DFT results

When Mn₃RuSi₄ (space group R3) (at a pressure of 4 GPa) is calculated with optB86b-vdW, the calculated band gap is 0.00 eV.
When H2MnFeO4 (space group Pmc21) (at 4 GPa) is calculated with r2SCAN, the calculated band gap is 0.00 eV.
We ran HSE06@PBE on Ba₂SrSn₃O₉ (space group P4/mmm) ((001) in-plane biaxial strain of -3%) and found that its calculated band gap is 3.34 eV.
When ZrNb2V3N6 (space group P3m1) (+2% uniaxial strain along [0001], other dimensions held) is calculated with RPBE, the calculated band gap is 0.00 eV.
When GeOHCl (space group Pmm2) is calculated with MS2, the calculated band gap is 1.52 eV.
When TiO₂ (space group P3₂21) (-0.8% uniaxial strain parallel to [11̄00]) is calculated with HSE06, the calculated band gap is 5.04 eV. Experiment gives unstrained TiO2 (phase not stated) a band gap of 3.2 eV (bulk).
When rock-salt MgO ((111) in-plane biaxial strain of +2.4%) is calculated with GW (G0W0@PBE), the calculated band gap is 6.26 eV. Experimentally, unstrained MgO (magnesia, Fm-3m) has a band gap of 7.8 eV.
We ran vdW-DF-C09 on Sr₃AsSb (space group Pm3̄m) and found that its calculated band gap is 0.18 eV.
We ran HSE06 on SrSc₂ZrO₆ (space group R32) and found that its calculated band gap is 4.63 eV.
When Al₂SbAs (space group R3m) ((0001) in-plane biaxial strain of -0.8%) is calculated with HSE06@PBE, the calculated band gap is 1.01 eV.
When CsSnI₂Br (space group P4/mmm) ((001) in-plane biaxial strain of +2.4%) is calculated with revPBE, the calculated band gap is 0.75 eV. As measured, unstrained CsSnI2Br (phase not stated) has an optical gap of 1.37 eV (Tauc plot).
When B2 MgAu (space group Pm-3m) (at 5 GPa) is calculated with PBEsol, the calculated band gap is 0.00 eV.
We ran optB88-vdW on TaNbRu₂ (space group P4/mmm) and found that its calculated band gap is 0.00 eV.
When h-ScN (space group P63/mmc) is calculated with GW (G0W0@LDA), the calculated band gap is 1.57 eV. When ScN (Fm-3m) is measured, the band gap is 0.9 eV.
When RuCoPdSi₆ (space group I4mm) ((110) in-plane biaxial strain of +1.2%) is calculated with PBE, the calculated band gap is 0.00 eV.
When a 2D form of SnGeSe₂ is calculated with rev-vdW-DF2, the calculated band gap is 0.85 eV.
We ran r2SCAN on FeGaO₃ (space group R32) (remark: not the ground state) and found that its calculated band gap is 1.06 eV. In experiments on FeGaO3 (orthorhombic Pna21), the band gap is 2.2 eV (powder, 300 K, UV-vis diffuse reflectance).
When Al₂NP (space group P3m1) (at a pressure of 5 GPa) is calculated with PBEsol, the calculated band gap is 0.00 eV.
When NbCoCu (space group Imma) ((001) in-plane biaxial strain of -1.6%) is calculated with PBEsol, the calculated band gap is 0.00 eV.
We ran HSE06@PBE on GeSi3 (space group P2/m) (+0.8% biaxial strain in the (001) plane) (remark: doubtful: a single step from semilocal orbitals may not be sound here) and found that its calculated band gap is 0.77 eV.
When Ga₃As₂Sb (space group Cm) (lattice parameters set to In₃As₂Sb values) is calculated with WC, the calculated band gap is 0.00 eV.
When a sheet of MoS3 (+1.5% uniaxial strain along a shortest lattice vector, other dimensions held) is calculated with HSE06 (remark: doubtful: the cells may differ in a second way, such as a distortion that only some of them made, so their differences needn't come from the stated change), the calculated band gap is 1.94 eV.
When Hf2GeSiO8 (space group I-4) (+1% biaxial strain in the (100) plane) is calculated with PBE, the calculated band gap is 4.29 eV.
We ran PBE+D3+SOC on wurtzite CdS (space group P63mc) and found that its calculated band gap is 1.20 eV. Experimentally, CdS (P63mc) has a band gap of 2.4 eV (295 K).
When YSc₂InN₄ (space group I4/mmm) (+6.75% shear deformation between [110] and [001]) is calculated with r2SCAN+rVV10, the calculated band gap is 0.89 eV.
We ran HSE06@PBE on InCl (space group Cmcm) (-1.2% uniaxial strain parallel to [010]) and found that its calculated band gap is 1.18 eV.
When wurtzite-derived ZnSiN₂ is calculated with HSE06@PBE, the calculated band gap is 4.67 eV.
We ran PBE on BaZnSe₂ (space group P3m1) and found that its calculated band gap is 0.56 eV.
We ran HSE06@PBE on Cd₂HgZnS₄ (space group P3m1) and found that its calculated band gap is 1.63 eV.
We ran HSE06@PBE on a 2D form of InSe (both in-plane lattice constants changed by +1.5%) and found that its calculated band gap is 2.10 eV.
We ran HSEsol on a sheet of InScS3 and found that its calculated band gap is 1.46 eV.
We ran RPBE on In₃PAsSb (space group Cm) (+1.5% uniaxial strain parallel to [100]) and found that its calculated band gap is 0.00 eV.